Simulation summary

compound	space group	case	method	remark	result	measured
CGeNbZr	P-3m1, #164	-	DFT-LDA	-	calculated band gap 0.00 eV	-
2H-gold	-	+0.5% uniaxial strain along [11-20]	DFT-LDA	doubtful: the k-mesh, or the interpolation on it, may be too coarse	energy relative to the unstrained cell 0.178 meV/atom; uniaxial stress, positive in tension 0.554 GPa	-
Na2AcLuS4	P2/m	-	HSE06 hybrid DFT	without LO-TO splitting	highest zone-center phonon frequency 280 cm⁻¹	-
Cu2CdSiSSe3	Cm	+1.6% uniaxial strain along [100], other dimensions held	PBE0	-	calculated band gap 2.30 eV	-
KNN (KNaNb2O6)	Pm, #6	-2.25% biaxial strain in the (001) plane	SevenNet-0 (machine-learned potential)	doubtful	energy relative to the unstrained cell 5.833 meV/atom; mean in-plane stress, positive in tension -2.827 GPa	-
ordered Mo1.5W0.5N	Pmm2, #25	+1% uniaxial strain along [001]	PET-OMat-S (machine-learned potential)	without LO-TO splitting	highest zone-center phonon frequency 564 cm⁻¹	-
Nb3Pd	Pm-3n, #223	-	mBEEF	-	formation energy -0.21 eV per atom	-
TaTi	Imma, #74	-	HSE06 hybrid DFT	-	calculated band gap 0.00 eV	-
Fe2InRe	Fm-3m, #225	-	DFT-LDA	-	elastic constant C12 251.0 GPa; elastic constant C44 82.92 GPa; largest spin moment on one atom 0.927 μB; Poisson's ratio (Hill average) 0.433; longitudinal speed of sound in a polycrystal 4.813 km/s; transverse speed of sound in a polycrystal 1.656 km/s	-
BHf5N4	I4/m, #87	at 1.5 GPa	r2SCAN meta-GGA	-	change in volume -0.579 %	-
Al4As3In2P3	P3m1, #156	-	N12	-	volume 22.7 Å³ per atom	-
GaInS2Se	Cm, #8	+1.5% biaxial strain in the (001) plane	r2SCAN meta-GGA	-	lowest optical phonon at the zone centre (negative if imaginary) 37.67 cm⁻¹	-
AlMo3NbTi	Amm2, #38	-	DFT-LDA	-	density of states within about 0.2 eV of the Fermi level 0.983 states/eV per atom	-
Cl2Pb2Te	R-3m, #166	-	rVV10	-	hole mass (harmonic mean over directions) 1.003 m_e; shear modulus (Hill average) 11.76 GPa; Young's modulus (Hill average) 30.60 GPa; elastic constant C11 54.18 GPa; elastic constant C12 18.79 GPa	-
Be3Mg5S6Se2	P3m1, #156	-	DFT (PBEsol)	doubtful	mean electron effective mass 0.32 electron masses	-
C2HfSi	Pmc21, #26	-1.2% biaxial strain in the (001) plane	TASK	-	calculated band gap 0.85 eV	-
lithium hexafluorostannate (Li2SnF6)	P-31m, #162	-	DD-RSH-CAM	-	calculated smallest direct gap 12.33 eV	-
Ni2PdSc6Zn3	Cmmm, #65	-	BEEF-vdW	-	calculated band gap 0.00 eV	-
Hf2S3Se3Sn	P3m1, #156	-	HSE06+D3(BJ)	-	calculated band gap 0.95 eV	-
WCo3Al2	P4/mmm	+0.75% biaxial strain in the (001) plane	EAM (force field)	doubtful: it relaxed to a cell whose proportions differ from the given one's by over 8%	energy relative to the unstrained cell 0.223 meV/atom; mean in-plane stress, positive in tension 0.332 GPa	-
AgInO8Te2	C2/m, #12	-	r2SCAN meta-GGA	without LO-TO splitting	highest zone-center phonon frequency 842 cm⁻¹	-
HfZrNbTe6	P3m1	+1.6% biaxial strain in the (0001) plane, other dimensions held	rVV10	without LO-TO splitting	highest zone-center phonon frequency 214 cm⁻¹	-
AlBrCuGaS3	Cm, #8	+1.5% shear strain between [001] and [010]	HSE06 hybrid DFT	-	calculated smallest direct gap 2.497 eV	-
C4Mo7V	P3m1, #156	-	r2SCAN meta-GGA	-	density of states within about 0.4 eV of the Fermi level 0.464 states/eV per atom; highest zone-centre vibration of the computed cell 676.3 cm⁻¹; energy of mixing from CV2 and CMo2 in the P-3m1 structure -16.24 meV/atom	-
WAs2	C2/m	+1% uniaxial strain along [010]	MS2	-	density of states within about 0.2 eV of the Fermi level 0.386 states/eV per atom	-
silica (SiO2)	C2221, #20	at 2 GPa	r2SCAN meta-GGA	-	bulk modulus 30 GPa	SiO2 (rutile-type (stishovite), P42/mnm) at ambient pressure: bulk modulus = 309.9 GPa (300 K, X-ray diffraction in diamond anvil cell)
LiRh	P-6m2	-	HISS	without LO-TO splitting	highest zone-center phonon frequency 422 cm⁻¹	-
Ti4GeC2Sb	P-6m2	-	r2SCAN meta-GGA	-	density 6.033 g/cm³; mean distance to the nearest neighbour 2.309 Å; lattice constant a 3.163 Å; lattice constant c 13.02 Å; mean distance from the Ti site to its 3 nearest neighbours 2.143 Å	-
AlGaIn2S4	Cm, #8	-	DFT (PBEsol)	-	formation energy -0.66 eV per atom	-
Al2Ru	I4/mmm, #139	-	r2SCAN meta-GGA	-	bulk modulus 185 GPa	-
CHfN2Nb2	Immm, #71	on the lattice of HfZr2CN2	HSE06 hybrid DFT	-	calculated band gap 0.00 eV	-
Cd4SeTe3	P3m1	-	PET-OMat-S (machine-learned potential)	-	mean lattice thermal conductivity at 300 K 3.490 W/(m K); lattice thermal conductivity across the c axis at 300 K 3.502 W/(m K); lattice thermal conductivity along the c axis at 300 K 3.468 W/(m K); mean lattice thermal conductivity at 300 K with a single isotope of each element 3.528 W/(m K)	-